{"compound": "NaCu4TeSe3", "space_group": "P-6m2, #187", "method": "r²SCAN", "average volume per atom [Å3/atom]": 20.6}
{"compound": "ThTi2H6", "space_group": "R3, #146", "system": "element: H", "method": "r²SCAN", "V_zz(H) [10²¹ V/m²]": 0.48, "hydrogen quadrupole asymmetry parameter": 0.00, "C_Q(²H) [MHz]": 0.033, "highest nuclear quadrupole resonance frequency of ²H [MHz]": 0.025}
{"compound": "Rb2Au3TlAs2", "space_group": "R-3m, #166", "method": "r2SCAN+rVV10", "calculated density [g/cm3]": 8.26, "cohesive energy [eV atom⁻¹]": 3.03}
{"compound": "SiSO5", "space_group": "Pnma, #62", "method": "a learned potential, on a structure that the potential relaxed and DFT didn't", "volume after relaxation with a machine-learning interatomic potential instead of DFT [Å3/atom]": 9.71, "MLIP formation energy (MLIP-relaxed structure, no DFT relaxation) [eV atom⁻¹]": -2.015, "energy relative to competing phases from a machine-learning potential, on a geometry optimized with the potential but not with DFT [meV atom⁻¹]": 58}
{"compound": "SrO3", "space_group": "Aea2, #41", "method": "r²SCAN", "average volume per atom [Å3/atom]": 14.2}
{"compound": "TlV2F6", "space_group": "C2/m, #12", "method": "r2SCAN+U", "average volume per atom [Å3/atom]": 16.1}
{"compound": "KNbSe2", "space_group": "P6_3/mmc, #194", "method": "HSE06", "calculated smallest direct gap [eV]": 1.32}
{"compound": "potassium hexafluorobismuthate", "space_group": "P4_2/mcm, #132", "method": "HSE06", "calculated electronic band gap [eV]": 5.36}
{"compound": "tellurium trioxide", "space_group": "P4_1, #76", "measured": "TeO3 (R-3c): optical gap 3.1 eV (at an unstated temperature, by diffuse reflectance)", "method": "PBE", "calculated electronic band gap [eV]": 2.30}
{"compound": "Hg4CdO5", "space_group": "C2", "method": "HSE06", "calculated smallest direct gap [eV]": 2.27}
{"compound": "KAgFeTe2", "space_group": "Cmme", "method": "r²SCAN", "average volume per atom [Å3/atom]": 29.0}
{"compound": "SmZn2Al2", "space_group": "I4/mmm, #139", "method": "the Hubbard-I limit (on PBEsol, with multiplets scaled to measurement)", "4f electron-addition energy relative to the Fermi level [eV]": 1.16, "lanthanide valence in the Hubbard-I approximation": 3}
{"compound": "Ge9As2Te9", "space_group": "Cm", "method": "PBEsol", "net spin moment [μB per atom]": 0.00}
{"compound": "TlAlTe2", "space_group": "I4/mcm, #140", "method": "PBE", "ΔE_f [eV atom⁻¹]": -0.46}
{"compound": "NaTl2GaF6", "space_group": "Fm-3m, #225", "method": "HSE06", "average volume per atom [Å3/atom]": 15.5}
{"compound": "LiCu(BF4)F2", "space_group": "Ama2", "method": "r²SCAN", "remark": "the magnetic order is undecided", "net spin moment [μB per atom]": 0.11}
{"compound": "NiSe2I2Br4", "space_group": "P-1", "method": "r2SCAN+rVV10", "average volume per atom [Å3/atom]": 32.0}
{"compound": "Eu2HIF2", "space_group": "P-3m1, #164", "method": "r2SCAN+rVV10", "ΔE_f [eV atom⁻¹]": -2.71}
{"compound": "Cs2LiBiF6", "space_group": "Fm-3m, #225", "method": "r2SCAN+rVV10", "calculated density [g/cm3]": 5.77, "E_hull (compound itself excluded from the hull) [meV atom⁻¹]": 25, "cohesive energy [eV atom⁻¹]": 4.01}
{"compound": "Cs2MgTeS", "space_group": "Ima2", "method": "HSEsol", "calculated smallest direct gap [eV]": 3.39, "calculated density [g/cm3]": 3.91, "E_hull (compound itself excluded from the hull) [meV atom⁻¹]": 44}
{"compound": "Hg2Mn3O8", "space_group": "C2/m, #12", "method": "r2SCAN+U", "largest atom-resolved magnetic moment [μ_B]": 2.68, "μ_0M [T]": 0.00, "energy of the lowest non-ferromagnetic order relative to the ferromagnetic state [meV per magnetic atom]": -1}
{"compound": "Ca2HfO4", "space_group": "P2_1/c, #14", "system": "gap: HSE06, wavelength: 589, thickness: 500", "method": "an independent-particle absorption spectrum (r2SCAN+rVV10, shifted to HSE06's gap)", "calculated absorption onset relative to the band gap [eV]": 0.18, "spread in the absorption edge across light polarizations [eV]": 0.18, "optical absorption coefficient α at 589 nm [per μm]": 0.00, "theoretical maximum solar cell efficiency for a film 500 nm thick [%]": 0.0, "589 nm refractive index": 1.91, "birefringence at 589 nm": 0.035}
{"compound": "Li4CoPtO6", "space_group": "C2, #5", "method": "r2SCAN+U", "ΔE_f [eV atom⁻¹]": -1.62}
{"compound": "Ta3Mn3C", "space_group": "P4mm, #99", "method": "r²SCAN", "largest atom-resolved magnetic moment [μ_B]": 3.72, "μ_0M [T]": 0.31, "Fermi-level spin polarization magnitude [%]": 17, "energy of the lowest non-ferromagnetic order relative to the ferromagnetic state [meV per magnetic atom]": -97}